Calculated properties

hexagonal BaSn$_3$O$_4$ in P$\bar{6}$2c, gap: G0W0, wavelength: 589, thickness: 500 by G0W0@r2SCAN → theoretical G0W0 band gap to which the spectrum is shifted 3.05 eV
monoclinic wolframite ScNbO$_4$, gap: G0W0, wavelength: 589, thickness: 500 by G0W0@r2SCAN → theoretical G0W0 band gap to which the spectrum is shifted 5.57 eV [measured: band gap 4.8 eV (monoclinic wolframite-type, powder, UV-vis diffuse reflectance)]